Computed values

Task: estimate the PBE0 result for monoclinic Ga2Cs2As2O (#12).
Answer: elastic Debye temperature 216.8 K

Q: What does optPBE-vdW give for hexagonal GaInO3 (#194) (biaxial ε_∥ = +1.6%, (11-20) plane)?
A: The volume is 12.3 Å³ per atom.
Experiment gives unstrained GaInO3 (P63/mmc) a volume of 11.42 Å³/atom (diffraction).

Q: What does MACE-MPA-0 (machine-learned potential) give for MoIrGe (Imma)?
A: The volume is 14.8 Å³ per atom.

Q: What does hybrid DFT (HSE06) give for monoclinic Pb4Se2STe (#8)?
A: The shortest distance from S to its first shell of neighbours is 2.971 Å and the longest distance from S to its first shell of neighbours is 3.071 Å.

Q: What does hybrid DFT (HSE06) give for monoclinic VTa3C2Si2 (#6)?
A: The formation energy is -0.53 eV per atom.

Task: estimate the DFT (LDA) result for MgLaCuP2 (P3m1) (remark: doubtful).
Answer: static dielectric constant 21.8

Q: What does revTPSS give for MoRuIrO6 (P3m1) (+0.5% biaxial strain in the (0001) plane)?
A: The density of states within about 0.2 eV of the Fermi level is 0.256 states/eV per atom, the spin polarisation near the Fermi level is -1.14 % and the largest spin moment on one atom is 1.648 μB.

Q: What does DFT (PBEsol) give for hexagonal AlPt2Sc (#194)?
A: The calculated band gap is 0.00 eV.

Q: What does DFT (PBEsol) give for LaIrCuZn (R3m) (on the lattice of SrIrCuZn) (remark: without LO-TO splitting)?
A: The highest zone-center phonon frequency is 228 cm⁻¹.

Q: What does hybrid DFT (HSE06) give for rhombohedral Ga3InAs2Sb2 (#160) (biaxial ε_∥ = -3%, (11-20) plane)?
A: The volume is 26.3 Å³ per atom.

Task: estimate the evGW0@PBEsol result for orthorhombic Zn3CdS2Se2 (#38).
Answer: calculated smallest direct gap 2.241 eV

Task: estimate the BLYP result for NaLa2TaS4O2 (P1).
Answer: formation energy -2.29 eV per atom

Q: What does DFT (PBEsol) give for triclinic HfAg2BaSe3S (#1)?
A: The volume is 26.3 Å³ per atom.

Task: estimate the DFT (r2SCAN) result for hexagonal ZnCaOSe (#186).
Answer: formation energy -2.01 eV per atom

Q: What does optB88-vdW give for tetragonal Zr2Si (#140)?
A: The density of states within about 0.4 eV of the Fermi level is 0.605 states/eV per atom.

Q: What does r2SCAN+rVV10 give for CrAsS4 (C2/m)?
A: The mean distance from the Cr site to its 6 nearest neighbours is 2.373 Å.

Task: estimate the DFT (LDA) result for cubic RhTiAs (#216).
Answer: calculated band gap 0.78 eV

Q: What does r2SCAN+D3(BJ)-ATM give for monoclinic In2ZnSeS3 (#8) (remark: doubtful: it includes the strain energy of another functional's geometry)?
A: The formation energy is -0.84 eV per atom.

Q: What does DFT (LDA) give for NaCl-type ThN?
A: The calculated band gap is 0.00 eV.

Task: estimate the r2SCAN+SOC result for NbPt2 (Cmcm).
Answer: density of states within about 0.2 eV of the Fermi level 0.464 states/eV per atom

Task: estimate the hybrid DFT (HSE06) result for triclinic Ga2Sb2TeS3Se2 (#1) (keeping the Ga2Al2TeS3Se2 lattice).
Answer: calculated band gap 0.78 eV

Q: What does DFT (PBEsol) give for monoclinic Bi2RbCsS4 (#5) (applied [100]–[010] shear of +1.2%)?
A: The energy relative to the unstrained cell is 0.102 meV/atom and the shear stress is 0.079 GPa.

Q: What does hybrid DFT (HSE06) give for CdHfZn (I4mm) (remark: without LO-TO splitting)?
A: The highest zone-center phonon frequency is 170 cm⁻¹.

Task: estimate the r2SCAN+SOC result for ScPt2Ga4 (R-3m).
Answer: volume 16.5 Å³ per atom

Task: estimate the DFT (r2SCAN) result for monoclinic ordered Ge0.75Si0.25 (#12).
Answer: formation energy 0.01 eV per atom

Task: estimate the HISS+SOC result for monoclinic Ga4N2PSb (#8).
Answer: calculated band gap 0.00 eV

Q: What does DFT (r2SCAN) give for rhombohedral BiLuO3 (#148) (at p = 8 GPa)?
A: The static dielectric constant is 23.7.

Task: estimate the DFT (r2SCAN) result for tetragonal Ti3Sr4O10 (#139) (+1% biaxial strain in (001), no Poisson relaxation).
Answer: energy relative to the unstrained cell 3.011 meV/atom and mean in-plane stress, positive in tension 3.719 GPa

Task: estimate the TM result for cubic PtIrBa2O6 (#225) (remark: not the ground state; doubtful: it includes the strain energy of another functional's geometry).
Answer: formation energy -1.54 eV per atom

Task: estimate the PET-MAD-S 1.6 (machine-learned potential) result for Cu2ZnGeTe4 (I-42m) (+1.5% uniaxial strain along [100], other dimensions held).
Answer: energy relative to the unstrained cell 1.302 meV/atom and uniaxial stress, positive in tension 1.026 GPa

Q: What does PET-OMat-S (machine-learned potential) give for tetragonal Mg2GeSiSb4 (#82)?
A: The elastic constant C44 is 25.06 GPa, the Poisson's ratio (Hill average) is 0.295, the longitudinal speed of sound in a polycrystal is 3.946 km/s, the transverse speed of sound in a polycrystal is 2.128 km/s and the elastic Debye temperature is 223.3 K.

Task: estimate the DFT (r2SCAN) result for trigonal Ga2In2PSb3 (#156).
Answer: lattice constant a 4.361 Å, lattice constant c 14.46 Å, density 5.335 g/cm³, mean distance to the nearest neighbour 2.652 Å, shortest distance from In to its first shell of neighbours 2.563 Å and longest distance from In to its first shell of neighbours 2.804 Å